## SnCu2CaSe4 (I-4)
MACE-MPA-0 (machine-learned potential) results
incompressibility: 46 GPa

## rocksalt ZrN (Fm-3m)
SevenNet-0 (machine-learned potential) results
shear modulus (VRH average): 102.2 GPa
modulus of elasticity (Hill average): 271.4 GPa
second-order elastic constant C11: 467.1 GPa
second-order elastic constant C12: 160.5 GPa
second-order elastic constant C44: 77.50 GPa
Poisson's ratio (Voigt–Reuss–Hill average): 0.328
observed: shear modulus 157 GPa (cubic rocksalt), Young's modulus 510 GPa (fcc), C11 471 GPa (295 K, neutron scattering), C12 88 GPa (295 K, neutron scattering), C44 138 GPa (295 K, neutron scattering), Poisson's ratio 0.25

## GeSiN2O (P21), +2% biaxial strain in the (100) plane
DFT-PBE results
a: 5.369 angstrom
b-axis lattice constant: 5.127 angstrom
c-axis lattice parameter: 5.537 angstrom
calculated density: 3.543 g/cm3
⟨dNN⟩: 1.714 angstrom
distance from oxygen to the closest atom in its first coordination shell: 1.643 angstrom

## SnPbGe2 (P-4m2)
PET-OMat-S (machine-learned potential) results
shear modulus (VRH average): 22.40 GPa
modulus of elasticity (Hill average): 56.79 GPa
second-order elastic constant C11: 76.26 GPa
second-order elastic constant C12: 15.87 GPa
second-order elastic constant C13: 30.66 GPa
second-order elastic constant C33: 59.99 GPa

## SnGe3SSe3 (Pm), at 2 GPa
DFT (LDA) results
atomic volume: 21.6 Å³/atom

## Pd3Hf (R-3m), on the lattice of HfNi3
DFT-r2SCAN results
average DOS within approximately ±0.4 eV of the Fermi level: 0.171 states/eV per atom

## WSnO5 (Pmc21), +2% biaxial strain in the (100) plane
DFT-PBEsol results
remark: doubtful
distance from oxygen to the closest atom in its first coordination shell: 1.747 angstrom

## In2Sc3N5 (R-3m)
PET-OMAD-S (machine-learned potential) results
remark: without LO-TO splitting
highest phonon wavenumber at q = 0 (without LO–TO splitting): 630 cm⁻¹